Simulation summary

KAgCO₃ (Ibca) by HSE06 → calculated E_g^dir 3.81 eV, calculated fundamental gap including spin–orbit effects 3.79 eV
Mg₂MnWO₆ (P1̄) by r²SCAN+U → net spin moment 0.00 μB per atom
Ag₂PbTeS₂ (Imm2) by HSE06 → calculated energy band gap 0.13 eV
Be2Si2AsP3 (C2), Ag on Be's site by r²SCAN, against HSE06's band edges → defect acceptor level above the valence band edge 0.53 eV, depth ΔE of the deepest defect level from the closer of E_c and E_v 0.53 eV
Na3OBr (Pm-3m), (310) surface by r2SCAN → surface energy per unit area 0.54 J m⁻²
InSb₃Te₆ (R3̄m), temperature: 300, doping: 20 by r²SCAN with spin-orbit coupling → transport effective mass of electrons for n = 10²⁰ cm⁻³ at 300 K 0.28 m_0, hole conductivity effective mass m*_c (p = 10²⁰ cm⁻³, T = 300 K) 0.31 m_0, maximum p-type power factor at 300 K (τ = 10 fs) 24.3 μW/(cm K²), maximum p-type power factor along the best axis at 300 K (τ = 10 fs) 29.5 μW/(cm K²)
Sc₅Si₃ (P6₃/mcm) by r²SCAN+rVV10 → crystallographic density D_x 3.29 g/cm^3, ΔE vs. competing phases -90 meV atom⁻¹, cohesive energy of the solid 5.26 eV/atom, N(E_F) 0.59 per eV per atom; vs measured: density = 3.3 g/cm³ (Mn5Si3 type)
CoIrSb₄C₆O₆F₂₆ (P1) by r²SCAN+rVV10 → shear modulus G 7 GPa, Young modulus 17 GPa
Ca₂(CN₂)F₂ (P3̄m1) by the study of doping limits (r²SCAN, against HSE06's band edges) → n-type dopability limit below the conduction-band minimum (CBM) 0.43 eV, Fermi-level limit for hole doping, measured upward from the top of the valence band 2.30 eV
Cu₂CdSnTeSe₃ (Cm) by r²SCAN+rVV10 → enthalpy of formation -0.38 eV/atom
MgHg₃S₄ (P4̄3m), Ag interstitial by a hydrogen-like model (on r²SCAN+rVV10's band mass) (remark: a hydrogen-like estimate) → donor level below the CBM (DD-RSH-CAM) 0.01 eV, deepest defect level from the nearest band edge (DD-RSH-CAM) 0.01 eV
L12 ScIn₃ (Pm3̄m) by LDA → net spin moment 0.00 μB per atom
AgSb₂F₁₂ (P1̄) by r²SCAN+rVV10 → interlayer sliding barrier 9.42 meV/Å², interlayer sliding barrier (at the harder gap if there are two) 9.42 meV/Å²
V5Ge3 (I4/mcm) by r2SCAN → shear modulus G 113 GPa, Young modulus 269 GPa
Y₅TeSe₄ (C2/m) by r2SCAN → mean atomic volume 24.9 Å3/atom
HoMoB₄ (Pbam) by r²SCAN+rVV10 → B_0 229 GPa
TiReB(111) (Cmcm) by RPBE → *CO adsorption energy ΔE from RPBE -1.97 eV
orthorhombic ZnGeN₂ (Pna2₁) by r²SCANh → calculated energy band gap 3.13 eV; vs measured: band gap = 3.2 eV
CaCo2O4 (Pmmn) by r²SCAN+U → surface oxygen vacancy formation energy 2.08 eV
rhombohedral Sb₂Te₃ by optB86b-vdW → mean atomic volume 32.6 Å3/atom; vs measured: volume = 31.24 Å³/atom (diffraction)
NpRu₂Zn (P4/mmm) by r2SCAN → B_0 174 GPa
BiMg₂FeO₆ (R3) by r²SCAN+rVV10 → mean atomic volume 11.1 Å3/atom
Ta₂Nb₃(103) (I4/mmm) by r2SCAN → WF 4.13 eV
VNi (I4₁/amd) by r2SCAN → maximum local magnetic moment 1.08 μ_B, volume magnetization μ_0M 0.76 T, absolute spin polarisation at the Fermi level 22 %, ferromagnetic stabilization energy relative to the lowest competing magnetic order 30 meV per magnetic atom
LiCoSn4 (I4/mcm) by PBEsol → mean atomic volume 19.6 Å3/atom
La₂NiRh₂ (Cmce) by r2SCAN → shear modulus G 12 GPa, Young modulus 34 GPa
Hf3AlN (Cmcm) by r2SCAN → area-averaged γ of the equilibrium crystal shape (ECS) 2.14 J m⁻², area fraction of the dominant facet family in the Wulff shape 33.5 %, flatness of the equilibrium crystal shape 1.04, elongation of the equilibrium crystal shape 1.02, Wulff shape sphericity Ψ 0.95, 5 nm particle formation energy -0.770 eV/atom
FeGaAl (P4/nmm) by r2SCAN → average energy of a set of vacancies 1.58 eV
BaCu₉Ge₄(001) (I4/mcm), slab: large by RPBE → *SH adsorption energy ΔE from RPBE -1.07 eV
MgMnGeO4 (Pnma) by r²SCAN+U → net spin moment 0.00 μB per atom
LuMg2SbO6 (R3), (10-17) surface by r2SCAN (remark: may be polar) → surface energy per unit area 1.73 J m⁻²
double perovskite Sr₂CrSbO₆ (I4/m) by r²SCAN+U → enthalpy of formation -2.62 eV/atom